Relaxed structures from a DFT study of Na on Ge's site in Ge (Fd-3m); Na relaxed off the site, like an interstitial beside a vacancy

They can include metastable forms, forms that only their symmetry keeps from distorting, and reference structures, such as a clean host or a free molecule. Many lattices were held, and may come from another functional.

A supercell with the defect (63 Ge and 1 Na atoms, charge -3), relaxed in r2SCAN:
64
Lattice="0 0 11.3609 0 -11.3609 0 11.3609 0 0" pbc="T T T"
Ge 3.503 -7.831 0.621
Ge 3.568 -2.153 0.636
Ge 9.246 -2.087 0.622
Ge 6.392 -10.656 0.712
Ge 0.71 -4.978 0.711
Ge 6.446 -5.029 0.716
Ge 9.292 -7.876 0.758
Na 1.338 -11.295 1.366
Ge 10.803 -9.386 1.983
Ge 4.957 -9.188 2.092
Ge 2.128 -6.424 2.129
Ge 7.857 -6.441 2.133
Ge 5 -3.585 2.072
Ge 10.603 -3.543 2.092
Ge 7.837 -0.714 2.13
Ge 2.939 -1.524 2.941
Ge 9.243 -10.567 3.505
Ge 0.621 -7.827 3.506
Ge 3.529 -4.956 3.529
Ge 6.37 -2.115 3.53
Ge 3.569 -10.579 3.572
Ge 6.391 -7.818 3.553
Ge 9.233 -4.976 3.555
Ge 0.635 -2.157 3.573
Ge 2.091 -9.186 4.961
Ge 7.804 -9.247 4.984
Ge 4.953 -6.383 4.953
Ge 10.664 -6.389 4.986
Ge 2.072 -3.589 5.004
Ge 7.799 -3.537 4.955
Ge 5.001 -0.656 5.002
Ge 10.603 -0.675 4.96
Ge 0.71 -10.655 6.394
Ge 6.444 -10.659 6.447
Ge 3.553 -7.816 6.394
Ge 9.235 -7.819 6.39
Ge 0.714 -5.03 6.45
Ge 6.385 -4.97 6.386
Ge 3.53 -2.115 6.37
Ge 9.232 -2.136 6.394
Ge 4.983 -9.246 7.808
Ge 10.653 -9.237 7.836
Ge 7.814 -6.397 7.814
Ge 10.664 -3.565 7.807
Ge 4.954 -3.538 7.8
Ge 2.129 -0.713 7.837
Ge 2.131 -6.443 7.861
Ge 7.857 -0.713 7.859
Ge 3.503 -10.567 9.245
Ge 6.39 -7.819 9.237
Ge 3.554 -4.976 9.235
Ge 9.236 -4.973 9.236
Ge 0.623 -2.087 9.246
Ge 6.392 -2.137 9.234
Ge 9.295 -10.701 9.295
Ge 0.758 -7.881 9.297
Ge 2.091 -3.544 10.604
Ge 4.957 -0.676 10.604
Ge 7.835 -9.238 10.655
Ge 4.984 -6.39 10.665
Ge 10.653 -6.421 10.654
Ge 7.806 -3.566 10.664
Ge 1.978 -9.396 10.811
Ge 10.808 -0.562 10.807

A supercell with the defect (215 Ge and 1 Na atoms, charge -3), relaxed in r2SCAN:
216
Lattice="0 0 17.0413 0 -17.0413 0 17.0413 0 0" pbc="T T T"
Ge 3.519 -13.489 0.622
Ge 3.566 -2.148 0.634
Ge 14.91 -2.099 0.621
Ge 6.373 -16.327 0.711
Ge 12.092 -16.334 0.708
Ge 9.231 -13.492 0.706
Ge 14.957 -13.537 0.742
Ge 0.713 -10.672 0.707
Ge 12.084 -10.665 0.714
Ge 6.403 -10.638 0.707
Ge 3.545 -7.807 0.705
Ge 9.247 -7.827 0.706
Ge 14.912 -7.811 0.706
Ge 0.705 -4.955 0.711
Ge 6.43 -5.01 0.703
Ge 12.058 -4.982 0.706
Ge 9.227 -2.125 0.705
Na 1.376 -16.986 1.312
Ge 16.481 -15.062 1.934
Ge 4.955 -14.851 2.093
Ge 10.658 -14.912 2.123
Ge 2.132 -12.1 2.128
Ge 7.817 -12.062 2.131
Ge 13.514 -12.094 2.112
Ge 4.966 -9.227 2.129
Ge 10.662 -9.243 2.123
Ge 16.332 -9.239 2.123
Ge 2.124 -6.384 2.131
Ge 7.835 -6.415 2.126
Ge 13.482 -6.397 2.13
Ge 4.991 -3.573 2.074
Ge 10.647 -3.546 2.129
Ge 16.271 -3.536 2.092
Ge 7.802 -0.705 2.131
Ge 13.52 -0.713 2.128
Ge 2.941 -1.522 2.941
Ge 9.231 -16.326 3.545
Ge 14.942 -16.254 3.483
Ge 0.632 -13.523 3.484
Ge 6.393 -13.486 3.541
Ge 12.082 -13.494 3.545
Ge 3.538 -10.656 3.536
Ge 14.914 -10.663 3.545
Ge 9.239 -10.648 3.548
Ge 0.704 -7.812 3.545
Ge 6.387 -7.807 3.548
Ge 12.068 -7.819 3.547
Ge 9.226 -4.967 3.548
Ge 14.905 -4.973 3.541
Ge 3.537 -4.945 3.541
Ge 6.362 -2.119 3.541
Ge 12.076 -2.119 3.536
Ge 3.577 -16.256 3.562
Ge 0.633 -2.157 3.56
Ge 2.096 -14.867 4.949
Ge 16.286 -0.677 4.948
Ge 7.817 -14.899 4.975
Ge 13.495 -14.93 4.957
Ge 4.963 -12.067 4.964
Ge 10.661 -12.071 4.965
Ge 16.35 -12.075 4.958
Ge 2.127 -9.23 4.968
Ge 7.807 -9.23 4.967
Ge 13.491 -9.24 4.964
Ge 4.957 -6.376 4.959
Ge 10.649 -6.388 4.967
Ge 16.319 -6.397 4.974
Ge 2.061 -3.581 4.998
Ge 7.795 -3.537 4.958
Ge 13.486 -3.544 4.965
Ge 10.65 -0.708 4.968
Ge 5 -0.642 4.999
Ge 0.711 -16.334 6.368
Ge 6.44 -16.316 6.437
Ge 12.07 -16.326 6.388
Ge 3.54 -13.489 6.385
Ge 9.24 -13.484 6.387
Ge 14.913 -13.493 6.369
Ge 0.705 -10.65 6.389
Ge 6.387 -10.652 6.387
Ge 12.076 -10.656 6.389
Ge 3.545 -7.803 6.385
Ge 9.228 -7.808 6.387
Ge 14.903 -7.82 6.386
Ge 0.693 -5.02 6.436
Ge 6.379 -4.959 6.384
Ge 12.071 -4.968 6.387
Ge 3.536 -2.117 6.354
Ge 9.223 -2.125 6.384
Ge 14.908 -2.121 6.385
Ge 4.97 -14.9 7.814
Ge 10.652 -14.913 7.811
Ge 16.332 -14.912 7.796
Ge 2.13 -12.063 7.813
Ge 7.809 -12.07 7.809
Ge 13.498 -12.079 7.807
Ge 4.966 -9.223 7.804
Ge 10.65 -9.23 7.806
Ge 16.332 -9.232 7.811
Ge 2.123 -6.416 7.843
Ge 7.802 -6.382 7.804
Ge 13.489 -6.39 7.809
Ge 16.319 -3.55 7.814
Ge 4.949 -3.53 7.796
Ge 10.643 -3.546 7.804
Ge 2.127 -0.707 7.804
Ge 7.836 -0.704 7.843
Ge 13.484 -0.71 7.813
Ge 3.546 -16.326 9.228
Ge 9.253 -16.327 9.25
Ge 14.914 -16.33 9.226
Ge 0.709 -13.494 9.226
Ge 6.388 -13.484 9.235
Ge 12.077 -13.494 9.229
Ge 14.914 -10.657 9.229
Ge 3.55 -10.644 9.23
Ge 9.231 -10.65 9.229
Ge 0.704 -7.833 9.249
Ge 6.386 -7.804 9.227
Ge 12.07 -7.811 9.229
Ge 3.542 -4.959 9.228
Ge 9.224 -4.966 9.227
Ge 14.903 -4.968 9.235
Ge 0.703 -2.125 9.228
Ge 6.378 -2.123 9.228
Ge 12.064 -2.13 9.23
Ge 7.813 -14.911 10.648
Ge 10.653 -12.072 10.649
Ge 7.806 -9.226 10.649
Ge 13.491 -9.233 10.649
Ge 4.964 -6.377 10.647
Ge 10.647 -6.386 10.649
Ge 16.33 -6.393 10.648
Ge 7.798 -3.544 10.647
Ge 2.123 -14.91 10.659
Ge 13.495 -14.91 10.657
Ge 4.965 -12.062 10.653
Ge 16.331 -12.075 10.657
Ge 2.126 -9.241 10.664
Ge 2.123 -3.54 10.658
Ge 13.482 -3.545 10.652
Ge 4.96 -0.703 10.659
Ge 10.662 -0.706 10.666
Ge 16.329 -0.702 10.659
Ge 0.709 -16.33 12.09
Ge 6.392 -16.321 12.066
Ge 12.087 -16.337 12.084
Ge 3.551 -13.485 12.073
Ge 9.232 -13.491 12.069
Ge 14.923 -13.502 12.084
Ge 0.716 -10.665 12.083
Ge 12.074 -10.654 12.071
Ge 6.39 -10.649 12.071
Ge 3.548 -7.806 12.064
Ge 9.227 -7.807 12.07
Ge 14.911 -7.812 12.069
Ge 0.7 -4.972 12.066
Ge 6.381 -4.961 12.075
Ge 12.069 -4.97 12.071
Ge 3.527 -2.107 12.089
Ge 9.226 -2.127 12.064
Ge 14.905 -2.13 12.073
Ge 4.964 -14.917 13.486
Ge 10.653 -14.909 13.492
Ge 16.332 -14.912 13.527
Ge 2.118 -12.086 13.512
Ge 7.811 -12.071 13.493
Ge 13.493 -12.073 13.494
Ge 4.964 -9.224 13.484
Ge 10.649 -9.229 13.489
Ge 16.329 -9.233 13.491
Ge 2.126 -6.389 13.486
Ge 7.804 -6.383 13.491
Ge 13.491 -6.391 13.493
Ge 4.956 -3.537 13.494
Ge 10.645 -3.544 13.484
Ge 16.337 -3.543 13.486
Ge 2.117 -0.697 13.539
Ge 7.809 -0.706 13.487
Ge 13.508 -0.698 13.514
Ge 9.229 -16.328 14.912
Ge 3.493 -16.232 14.939
Ge 6.379 -13.485 14.905
Ge 12.081 -13.501 14.917
Ge 9.232 -10.651 14.91
Ge 14.92 -10.66 14.917
Ge 3.553 -10.648 14.904
Ge 0.707 -7.809 14.911
Ge 6.384 -7.81 14.906
Ge 12.071 -7.812 14.91
Ge 3.535 -4.963 14.912
Ge 9.231 -4.964 14.906
Ge 14.904 -4.959 14.904
Ge 0.611 -2.073 14.94
Ge 6.383 -2.115 14.912
Ge 12.068 -2.132 14.904
Ge 14.957 -16.378 14.957
Ge 0.756 -13.535 14.955
Ge 7.798 -14.908 16.331
Ge 13.518 -14.911 16.328
Ge 10.655 -12.072 16.329
Ge 16.331 -12.097 16.327
Ge 4.979 -12.046 16.337
Ge 2.123 -9.234 16.332
Ge 7.815 -9.221 16.329
Ge 13.491 -9.235 16.33
Ge 4.968 -6.387 16.326
Ge 10.642 -6.394 16.329
Ge 16.327 -6.378 16.33
Ge 13.467 -3.558 16.337
Ge 2.083 -3.528 16.287
Ge 7.807 -3.548 16.326
Ge 4.946 -0.664 16.287
Ge 10.654 -0.703 16.333
Ge 1.975 -15.021 16.492
Ge 16.444 -0.554 16.495

A supercell with the defect (63 Ge and 1 Na atoms, charge -3), relaxed in HSE06 with r2SCAN's correction to the forces for the k-mesh:
64
Lattice="0 0 11.3504 0 -11.3504 0 11.3504 0 0" pbc="T T T"
Ge 3.49 -7.815 0.609
Ge 3.559 -2.142 0.627
Ge 9.232 -2.072 0.611
Ge 6.38 -10.636 0.699
Ge 9.273 -7.855 0.745
Ge 0.702 -4.963 0.699
Ge 6.435 -5.015 0.705
Na 1.338 -11.273 1.372
Ge 10.781 -9.364 1.968
Ge 4.944 -9.168 2.08
Ge 2.117 -6.406 2.117
Ge 7.841 -6.421 2.125
Ge 4.988 -3.572 2.057
Ge 10.587 -3.526 2.081
Ge 7.821 -0.701 2.119
Ge 2.942 -1.523 2.943
Ge 9.225 -10.545 3.491
Ge 0.611 -7.808 3.492
Ge 6.376 -7.799 3.54
Ge 9.218 -4.957 3.542
Ge 3.517 -4.937 3.513
Ge 6.352 -2.101 3.514
Ge 3.563 -10.56 3.563
Ge 0.629 -2.147 3.564
Ge 2.078 -9.166 4.945
Ge 4.937 -6.363 4.939
Ge 7.781 -3.518 4.941
Ge 10.584 -0.661 4.945
Ge 7.787 -9.224 4.972
Ge 10.644 -6.368 4.974
Ge 2.061 -3.576 4.993
Ge 4.991 -0.641 4.991
Ge 0.703 -10.635 6.377
Ge 6.434 -10.638 6.434
Ge 3.542 -7.799 6.375
Ge 9.22 -7.801 6.374
Ge 0.708 -5.016 6.436
Ge 6.372 -4.954 6.369
Ge 3.52 -2.103 6.351
Ge 9.217 -2.122 6.376
Ge 4.968 -9.226 7.791
Ge 10.635 -9.214 7.82
Ge 2.123 -6.424 7.847
Ge 7.796 -6.379 7.797
Ge 4.942 -3.521 7.784
Ge 10.644 -3.55 7.791
Ge 2.119 -0.702 7.82
Ge 7.844 -0.701 7.845
Ge 3.491 -10.547 9.225
Ge 6.375 -7.801 9.217
Ge 3.544 -4.959 9.218
Ge 9.219 -4.958 9.216
Ge 0.612 -2.073 9.227
Ge 6.38 -2.124 9.217
Ge 9.28 -10.678 9.277
Ge 0.749 -7.861 9.278
Ge 7.818 -9.215 10.635
Ge 4.97 -6.372 10.647
Ge 10.633 -6.401 10.634
Ge 7.792 -3.551 10.646
Ge 2.079 -3.526 10.586
Ge 4.944 -0.663 10.585
Ge 1.96 -9.38 10.793
Ge 10.795 -0.542 10.793

A supercell with the defect (63 Ge and 1 Na atoms, charge -3), relaxed in PBEsol with r2SCAN's correction to the forces for the k-mesh:
64
Lattice="0 0 11.4023 0 -11.4023 0 11.4023 0 0" pbc="T T T"
Ge 3.485 -7.859 0.602
Ge 3.561 -2.137 0.621
Ge 9.283 -2.061 0.605
Ge 6.409 -10.686 0.706
Ge 9.314 -7.891 0.734
Ge 0.708 -4.985 0.705
Ge 6.473 -5.046 0.715
Na 1.385 -11.364 1.432
Ge 10.852 -9.433 1.908
Ge 4.958 -9.207 2.081
Ge 7.886 -6.46 2.143
Ge 2.127 -6.438 2.131
Ge 5.008 -3.585 2.054
Ge 10.632 -3.535 2.082
Ge 7.858 -0.706 2.133
Ge 2.998 -1.572 2.988
Ge 9.284 -10.585 3.482
Ge 0.603 -7.863 3.482
Ge 3.533 -4.954 3.527
Ge 6.375 -2.111 3.529
Ge 3.578 -10.613 3.574
Ge 6.401 -7.841 3.555
Ge 9.267 -4.977 3.558
Ge 0.637 -2.157 3.576
Ge 7.829 -9.274 4.986
Ge 2.08 -9.208 4.96
Ge 4.961 -6.387 4.957
Ge 10.702 -6.403 4.989
Ge 2.066 -3.598 5.025
Ge 7.813 -3.536 4.96
Ge 10.634 -0.657 4.959
Ge 5.019 -0.639 5.022
Ge 0.707 -10.685 6.408
Ge 3.555 -7.833 6.392
Ge 9.258 -7.832 6.394
Ge 6.401 -4.976 6.4
Ge 3.533 -2.108 6.381
Ge 9.26 -2.129 6.394
Ge 6.477 -10.689 6.476
Ge 0.713 -5.052 6.481
Ge 4.98 -9.267 7.82
Ge 10.679 -9.252 7.848
Ge 7.832 -6.408 7.834
Ge 10.692 -3.554 7.824
Ge 4.962 -3.534 7.818
Ge 2.142 -6.466 7.895
Ge 2.127 -0.703 7.865
Ge 7.893 -0.712 7.893
Ge 9.329 -10.717 9.327
Ge 3.49 -10.58 9.278
Ge 0.744 -7.906 9.327
Ge 6.394 -7.833 9.254
Ge 3.562 -4.977 9.264
Ge 9.259 -4.971 9.254
Ge 0.6 -2.061 9.283
Ge 6.406 -2.135 9.263
Ge 2.078 -3.537 10.63
Ge 4.962 -0.655 10.628
Ge 7.842 -9.254 10.679
Ge 4.987 -6.402 10.702
Ge 10.68 -6.421 10.678
Ge 7.829 -3.561 10.7
Ge 1.921 -9.449 10.872
Ge 10.868 -0.493 10.875
